* AlRuO4 (space group I41md), transition: Néel: HSE06 fit to orders, Monte Carlo Néel temperature by the fit to orders in HSE06 123 K
* Li3YMn2Zr2N6 (space group Cm), transition: Néel: HSE06 fit to orders, Monte Carlo Néel temperature by the fit to orders in HSE06 424 K
* LiMnAs (space group P4/nmm): HSE06 fit to orders, Monte Carlo (remark: classical, and 850 K with the quantum factor) Néel temperature by the fit to orders in HSE06 590 K; vs experimental value: Néel temperature 374 K
* Fe2O(O2)2 (space group I422), transition: Néel: HSE06 fit to orders, Monte Carlo Néel temperature by the fit to orders in HSE06 545 K
* Sr2Fe2O5 (space group Ima2): HSE06 fit to orders, Monte Carlo (remark: classical, and 766 K with the quantum factor) Néel temperature by the fit to orders in HSE06 547 K; vs experimental value: Néel temperature 700 K (brownmillerite, approximate)
* La2CuO4 (space group Cmce), transition: Néel: HSE06 fit to orders, Monte Carlo Néel temperature by the fit to orders in HSE06 211 K; vs experimental value: Néel temperature 300 K (approximate)
* BaMgFe4O8 (space group P-31m), transition: Néel: HSE06 fit to orders, Monte Carlo Néel temperature by the fit to orders in HSE06 648 K
* FeVO4 (space group Cc), transition: Néel: HSE06 fit to orders, Monte Carlo Néel temperature by the fit to orders in HSE06 197 K; vs experimental value: FeVO4 (P-1): Néel temperature 22 K (Mössbauer)
* perovskite CaMnO3 (space group Pnma), transition: Néel: HSE06 fit to orders, Monte Carlo Néel temperature by the fit to orders in HSE06 65 K; vs experimental value: Néel temperature 123 K (perovskite)
* Bi3RuO7 (space group C2221): HSE06 fit to orders, Monte Carlo (remark: classical, and 352 K with the quantum factor) Néel temperature by the fit to orders in HSE06 211 K
* RbAgFeF6 (space group Imma), couplings: orders-hse06, transition: Néel, kelvin: 300: HSE06 fit to orders, Monte Carlo (remark: classical, and 901 K with the quantum factor) Néel temperature by the fit to orders in HSE06 350 K
* Ba2Sr2MnFeTa2O12 (space group P-4m2), transition: Néel: HSE06 fit to orders, Monte Carlo Néel temperature by the fit to orders in HSE06 165 K
* Na6Co2O5 (space group P42/mnm), transition: Néel: HSE06 fit to orders, Monte Carlo Néel temperature by the fit to orders in HSE06 41 K
* alpha-Fe2O3 (space group R-3c): HSE06 fit to orders, Monte Carlo (remark: classical, and 1070 K with the quantum factor) Néel temperature by the fit to orders in HSE06 764 K; vs experimental value: Néel temperature 950 K (hematite (α))
* NaCaFeO2F2 (space group P4/nmm): HSE06 fit to orders, Monte Carlo (remark: classical, and 497 K with the quantum factor) Néel temperature by the fit to orders in HSE06 355 K
* TaMoO4 (space group I41md), transition: Néel: HSE06 fit to orders, Monte Carlo Néel temperature by the fit to orders in HSE06 32 K
* CuSiO3 (space group Pmma), transition: Néel: HSE06 fit to orders, Monte Carlo (remark: from a model that lacks a coupling along its rows) Néel temperature by the fit to orders in HSE06 12 K; vs experimental value: Néel temperature 7.9 K (by specific heat and susceptibility, on a powder)
* Cr2Si5O12 (space group C2), transition: Néel: HSE06 fit to orders, Monte Carlo Néel temperature by the fit to orders in HSE06 169 K
* LiMnF3 (space group R3c), transition: Néel: HSE06 fit to orders, Monte Carlo Néel temperature by the fit to orders in HSE06 46 K
* Mn4GeSe2 (space group I4/mmm), transition: Néel: HSE06 fit to orders, Monte Carlo Néel temperature by the fit to orders in HSE06 501 K
* CrSe (space group I4/mmm), transition: Néel: HSE06 fit to orders, Monte Carlo Néel temperature by the fit to orders in HSE06 736 K; vs experimental value: CrSe (P63/mmc): Néel temperature 280 K
* CaCuO2 (space group P4/mmm), couplings: orders-hse06, transition: Néel, kelvin: 300: HSE06 fit to orders, Monte Carlo (remark: classical, and 931 K with the quantum factor) Néel temperature by the fit to orders in HSE06 310 K
* SrV2O5 (space group C2/c), transition: Néel: HSE06 fit to orders, Monte Carlo Néel temperature by the fit to orders in HSE06 34 K
* LiFe5O4F8 (space group Cmmm): HSE06 fit to orders, Monte Carlo (remark: classical, and 576 K with the quantum factor) Néel temperature by the fit to orders in HSE06 411 K